First-principles data

r²SCAN run on GaN (wurtzite), Mg content 25% and Ta content 12.5% of cation sites, zero external stress, random alloy modelled by one Ga30Mg12Ta6N48 SQS (remark: not checked against measurements) finished: unit-cell edge length a = 3.266 Å, unit-cell edge c = 5.232 Å
LDA run on layered h-ZnO (constrained to planar sheets), lattice-matched in plane to wurtzite (0001), biaxially strained by -2% (remark: not checked against measurements) finished: unit-cell edge length a = 3.124 Å, unit-cell edge c = 4.974 Å
r2SCAN+rVV10 run on zinc blende ZnO with uncompensated vacancies on 2.08% of the O sites, supercell of Zn48O47, σ_ij = 0 for all components (remark: not checked against measurements) finished: unit-cell edge length a = 4.524 Å
r2SCAN+rVV10 run on rock-salt phase of Al0.67Sc0.33N containing 4.17 at.% Ti (cation basis) and 4.17 at.% C (anion basis), zero external stress, random alloy modelled by one Al30Sc16Ti2C2N46 SQS (remark: not checked against measurements) finished: unit-cell edge length a = 4.229 Å
r2SCAN+rVV10 run on sphalerite-type GaN with Mg and Hf occupying 16.7% and 16.7% of the cation sublattice, respectively, zero external stress, random alloy modelled by one Ga32Mg8Hf8N48 SQS (remark: not checked against measurements) finished: unit-cell edge length a = 4.597 Å
r2SCAN+rVV10 run on (B, Lu)-codoped AlN in the rocksalt structure (8.33% and 8.33% of cation sites, respectively), zero external stress, random alloy modelled by one Al40B4Lu4N48 SQS (remark: not checked against measurements) finished: unit-cell edge length a = 4.127 Å
LDA run on TiO2 with a rutile-type crystal structure, (111)-oriented film under +2% epitaxial strain, C2/c symmetry, axes of the ideal rutile cell, a ≤ b (remark: not checked against measurements; functionals give different space groups) finished: unit-cell edge length a = 4.615 Å, lattice parameter b = 4.615 Å, cell parameter along the c axis = 2.917 Å, volume per formula unit = 31.05 Å3, max. cell-angle deviation from 90° = 1.3 deg
RPBE run on cubic Al3Sc (Pm-3m, cubic), L12 structure finished: lattice parameter along the a axis = 4.136 Å; vs experiment: a = 4.103 Å (L12 ordered cubic, 300 K)
r2SCAN+rVV10 run on polar Pca2₁ ZrO2 with cation-site fractions of 3.12% Sr and 3.12% W, zero external stress, random alloy modelled by one Zr30SrWO64 SQS (remark: not checked against measurements) finished: unit-cell edge length a = 5.283 Å, lattice constant b = 5.074 Å, unit-cell edge c = 5.098 Å
LDA run on wurtzite-structure AlN with 6.25% cation-site occupancy by hafnium and 2.08% charge-compensating metal-site vacancies, zero external stress, random alloy modelled by one Al44Hf3N48 SQS (remark: not checked against measurements) finished: unit-cell edge length a = 3.123 Å, unit-cell edge c = 4.962 Å
r²SCAN run on layered hexagonal (held flat) AlN with In on 16.7% of the cation sites, with the dopants confined to every second basal plane, stress-free, Al40In8N48 cell (remark: not checked against measurements) finished: unit-cell edge length a = 3.366 Å, unit-cell edge c = 4.334 Å
r²SCAN run on strontium-doped ZrO2 in the polar Pca2_1 phase, Sr on 3.12% of cation sites with compensating V_O on 1.56% of O sites, (001) film, biaxial strain ε = -3%, one quasi-random cation arrangement in a Zr31SrO63 cell (remark: not checked against measurements) finished: unit-cell edge length a = 5.138 Å, lattice constant b = 4.925 Å, unit-cell edge c = 5.226 Å
PBEsol run on lutetium-doped wurtzite Ga0.75Sc0.25N (16.7% of cation sites), zero external stress, random alloy modelled by one Ga28Sc12Lu8N48 SQS (remark: not checked against measurements) finished: unit-cell edge length a = 3.369 Å, unit-cell edge c = 5.183 Å
r²SCAN run on yttrium-doped wurtzite Al0.67Sc0.33N (8.33% of cation sites), (0001) film, biaxial strain ε = 0%, one quasi-random cation arrangement in an Al28Sc16Y4N48 cell (remark: not checked against measurements) finished: unit-cell edge length a = 3.329 Å, unit-cell edge c = 5.042 Å
PBEsol run on AlN (wurtzite), Zn content 33.3% and Ta content 16.7% of cation sites, zero external stress, random alloy modelled by one Al24Zn16Ta8N48 SQS (remark: not checked against measurements) finished: unit-cell edge length a = 3.230 Å, unit-cell edge c = 5.053 Å
r2SCAN+rVV10 run on (111) superlattice composed of the perovskites SrTiO3 and CaTiO3, period of 3 + 1 cation planes, relaxed to zero stress, space group P1, axes a_pc ≤ b_pc ≤ c_pc (remark: not checked against measurements) finished: unit-cell edge length a = 3.880 Å, lattice parameter b = 3.881 Å, cell parameter along the c axis = 3.881 Å, volume per formula unit = 58.45 Å3, ⟨B–X–B⟩ angle (B = octahedral cation, X = bridging anion) = 166.4 deg, max. cell-angle deviation from 90° = 0.1 deg
PBEsol run on gallium-doped ZrO2 in the polar Pca2_1 phase, Ga on 6.25% of cation sites with compensating V_O on 1.56% of O sites, (001) film, biaxial strain ε = -2%, one quasi-random cation arrangement in a Zr30Ga2O63 cell (remark: not checked against measurements) finished: unit-cell edge length a = 5.142 Å, lattice constant b = 4.940 Å, unit-cell edge c = 5.134 Å
PBEsol run on tetragonal SrAg2Ge2 (I4/mmm, tetragonal) finished: lattice parameter along the a axis = 4.4181 Å, unit-cell edge length c = 10.6769 Å; vs experiment: a = 4.45, c = 10.85 Å (single crystal, single-crystal X-ray diffraction)
r²SCAN run on Ca2Ni12As7 (P-6) finished: lattice parameter along the a axis = 9.330 Å, unit-cell edge length c = 3.796 Å
r²SCAN run on Heusler MgNi2In (Fm-3m) finished: lattice parameter along the a axis = 6.119 Å; vs experiment: a = 6.167 Å (Cu2MnAl type)
LDA run on perovskite SrTiO3 with 1 Cd for Sr in 8 formula units, stress-free, space group P-4m2, pseudocubic axes a ≤ b ≤ c (remark: not checked against measurements) finished: unit-cell edge length a = 3.836 Å, lattice parameter b = 3.836 Å, cell parameter along the c axis = 3.851 Å, volume per formula unit = 56.67 Å3, ⟨B–X–B⟩ angle (B = octahedral cation, X = bridging anion) = 164.1 deg
LDA run on polar Pca2₁ HfO2 with cation-site fractions of 3.12% Sc and 3.12% Ta, zero external stress, random alloy modelled by one Hf30ScTaO64 SQS (remark: not checked against measurements) finished: unit-cell edge length a = 5.178 Å, lattice constant b = 4.972 Å, unit-cell edge c = 4.993 Å
r²SCAN run on orthorhombic TaPd2 (Immm, orthorhombic) finished: lattice parameter along the a axis = 2.881 Å, lattice parameter b = 3.8335 Å, unit-cell edge length c = 8.4477 Å; vs experiment: a = 2.896, b = 3.79, c = 8.397 Å (diffraction, on the paper's own axes)
r²SCAN run on orthorhombic La3Pd5Si (Imma, orthorhombic), a < c < b finished: lattice parameter along the a axis = 7.491 Å, lattice parameter b = 13.202 Å, unit-cell edge length c = 7.670 Å
PBEsol run on zinc blende AlN with Mg on 8.33% of the cation sites and Zr on 8.33% of the cation sites, stress-free, one quasi-random Al40Mg4Zr4N48 cell (remark: not checked against measurements) finished: unit-cell edge length a = 4.452 Å
PBEsol run on PbHfO3 (perovskite), unstressed R3c structure, pseudo-cubic axes ordered a ≤ b ≤ c finished: unit-cell edge length a = 4.120 Å, lattice parameter b = 4.120 Å, cell parameter along the c axis = 4.120 Å, volume per formula unit = 69.93 Å3
LDA run on AlN (wurtzite), Be content 12.5% and Ge content 12.5% of cation sites, zero external stress, random alloy modelled by one Al36Be6Ge6N48 SQS (remark: not checked against measurements) finished: unit-cell edge length a = 3.059 Å, unit-cell edge c = 4.912 Å
RPBE run on hexagonal TiS (P-6m2, hexagonal) finished: lattice parameter along the a axis = 3.296 Å, unit-cell edge length c = 3.242 Å; vs experiment: a = 3.287, c = 3.21 Å (powder)
r2SCAN+rVV10 run on AlN with 6.25% cation-site B doping in the layered-hexagonal (h-BN-type) phase, layers held planar, zero external stress, random alloy modelled by one Al45B3N48 SQS (remark: not checked against measurements) finished: unit-cell edge length a = 3.224 Å, unit-cell edge c = 4.244 Å
LDA run on a (001) superlattice of rutile TiO2 and SnO2, 5 and 1 cation planes in turn, stress-free, space group Cmcm, the ideal rutile cell's axes a ≤ b (remark: not checked against measurements; the rutile cell can't hold a distortion that may lower it) finished: unit-cell edge length a = 4.584 Å, lattice parameter b = 4.584 Å, cell parameter along the c axis = 2.966 Å, volume per formula unit = 31.16 Å3
PBEsol run on zinc blende AlN doped with 25% In on the cation sites, zero external stress, random alloy modelled by one Al36In12N48 SQS (remark: not checked against measurements) finished: unit-cell edge length a = 4.523 Å
r²SCAN run on Pd2Si (P-62m) finished: lattice parameter along the a axis = 6.4716 Å, unit-cell edge length c = 3.501 Å; vs experiment: a = 6.493 Å (Fe2P type)